Compound; experimental value; Theory; Volume [Å³ per atom]
tetragonal BW; volume 10.27 Å³/atom (diffraction); TM; 10.3